HAuO2 (Pmn21), at 10 GPa / PBE+D3(BJ) / calculated bandgap 0.00 eV
Sr2Ti2P2OF2 (I4/mmm) / DFT (PBEsol) / E_f -2.48 eV atom⁻¹
PdNiGe (P3m1), +1.6% biaxial strain in the (0001) plane, other dimensions held / DFT (PBEsol) (remark: doubtful: it relaxed to a cell whose proportions differ from the given one's by over 8%) / near-Fermi-level density of states (DOS, window half-width ≈ 0.2 eV) 0.592 states/eV per atom / energy relative to the unstrained structure 8.920 meV per atom / average in-plane normal stress (+ tensile, − compressive) 6.600 GPa
cadmium mercury sulfide (CdHgS2) (P3m1, no. 156), -1.2% isotropic strain within the (10-10) plane / PET-OMAD-S (machine-learned potential) / energy relative to the unstrained structure 1.608 meV per atom / average in-plane normal stress (+ tensile, − compressive) -0.855 GPa
BVC2 (P63mc) / HSEsol (remark: doubtful: the step to a band edge, which was taken from another method's bands, may not hold here) / calculated bandgap 0.00 eV
L12 CuPt3, [110], [001] shear strain component = +2.4% / DFT (PBE) / calculated bandgap 0.00 eV
MnCo7 intermetallic (P4/mmm, no. 123), +2% isotropic strain within the (110) plane / DFT (PBE) / magnetic moment 1.94 μ_B/atom
BaMgHfTiO6 (F-43m) / DFT (PBEsol) / atomic volume 12.9 Å3/atom
hafnium zirconium nitride (HfZrN2) (P4/mmm, no. 123) / DFT (r2SCAN) (remark: doubtful: it includes the strain energy of another functional's geometry) / E_f -1.98 eV atom⁻¹
indium gallium aluminum phosphide (InGa2AlP4) (P-4m2, no. 115), +4.5% axial strain along [001] at fixed cross-section / DFT (PBE) / calculated minimum direct band gap 1.169 eV
barium lead zirconium oxide (BaPbZr2O6) (Pmm2, no. 25), -3.6% axial strain along [100] at fixed cross-section / DFT (PBE) (remark: doubtful) / mh* (harmonic average over directions) 1.457 m0
AgHgAsTe3 (Cc, no. 9) / SevenNet-l3i5 (machine-learned potential) / bulk elastic modulus 17 GPa
orthorhombic NiSi (Pnma, no. 62) / DFT (PBEsol) / near-Fermi-level density of states (DOS, window half-width ≈ 0.2 eV) 0.257 states/eV per atom / E − E(P213) -84.99 meV per atom
InAlSb2 (P3m1) / SevenNet-l3i5 (machine-learned potential) / E_f -0.13 eV atom⁻¹
tungsten molybdenum silicide (W2MoSi6) (C222, no. 21), -2.4% isotropic strain within the (100) plane / DFT (PBE) / calculated bandgap 0.00 eV
cobalt titanium fluoride (CoTiF6) (Fm-3m, no. 225), -1.5% isotropic strain within the (001) plane / DFT (r2SCAN) (remark: not the ground state) / highest spin moment of any atom 2.599 Bohr magnetons / average in-plane normal stress (+ tensile, − compressive) -3.874 GPa
Ge2N2O (Cmc2_1, no. 36) / DFT (PBEsol) (remark: doubtful) / mean nearest-neighbour (NN) spacing 1.804 angstrom
tetragonal perovskite SrRuO3 (I4/mcm, no. 140), -0.5% isotropic strain within the (001) plane / DFT (PBEsol) / lattice parameter along the a axis 5.454 angstrom / unit-cell edge length c 7.938 angstrom / mass per unit volume 6.657 g/cm^3 / mean nearest-neighbour (NN) spacing 2.080 angstrom / shortest bond length from O to its first coordination sphere 1.964 angstrom / longest O–neighbour distance in the first coordination sphere 1.985 angstrom [experiment: unstrained SrRuO3 (orthorhombic, Pnma): density = 6.484 g/cm³]
AgCuAl2 intermetallic (Cm, no. 8) / RPBE / near-Fermi-level density of states (DOS, window half-width ≈ 0.2 eV) 0.333 states/eV per atom / mean Fermi velocity ⟨vF⟩ 9.343 10⁵ m/s
HfZrS4, sheet, +3% biaxial strain in its plane / DFT (r2SCAN) / ionization energy 6.94 eV
chromium iron aluminum antimonide (CrFeAlSb) (P2_1, no. 4) / DFT (PBE) / magnetic moment 0.99 μ_B/atom
Sn3Ge3N8 (R3) / PET-MAD-S 1.6 (machine-learned potential) (remark: without LO-TO splitting) / ω_max(Γ) 815 1/cm
palladium iridium platinum germanide (Pd3IrPt2Ge3) (Pm, no. 6), +3% isotropic strain within the (010) plane / DFT (r2SCAN) / near-Fermi-level density of states (DOS, window half-width ≈ 0.2 eV) 0.351 states/eV per atom / average in-plane normal stress (+ tensile, − compressive) 3.912 GPa
aluminum cobalt phosphide (AlCo6P4) (P-6m2, no. 187) / PET-OMat-S (machine-learned potential) / E_f -0.58 eV atom⁻¹
Na2SrSiS4 (I-42m, no. 121) / PBEsol+D3(BJ) / calculated minimum direct band gap 3.021 eV [experiment: Na2SrSiS4 (R3c): band gap = 3.87 eV (powder, 295 K, diffuse reflectance)]
Na5PF2 (P4/mmm, no. 123), under 12 GPa / r²SCAN+D3(BJ) (remark: doubtful) / near-Fermi-level density of states (DOS, window half-width ≈ 0.2 eV) 0.078 states/eV per atom
Cu3Au-type TaIr3 / DFT (PBE) / minimum optical phonon frequency ω_min at the Γ point (imaginary modes negative) 122.2 1/cm
In8N5P3 (P3m1, no. 156) / DFT (r2SCAN) / atomic volume 19.0 Å3/atom
hafnium titanium oxide (Hf3TiO8) (I-42m, no. 121), +2.4% axial strain along [110] at fixed cross-section / DFT (PBE) / mh* (harmonic average over directions) 1.765 m0 / energy relative to the unstrained structure 5.007 meV per atom / applied uniaxial stress (σ > 0 for tension) 6.445 GPa
Hf3ZrC3As (Pmmm, no. 47) / revPBE (remark: doubtful: it includes the strain energy of another functional's geometry) / E_f -0.76 eV atom⁻¹
δ′-NbN (P63/mmc) / PET-OMAD-S (machine-learned potential) / atomic volume 10.7 Å3/atom [experiment: volume = 10.55 Å³/atom (diffraction)]
indium aluminum carbide (InAlC) (F-43m, no. 216) / optB88-vdW (remark: doubtful) / mean Fermi velocity ⟨vF⟩ 10.19 10⁵ m/s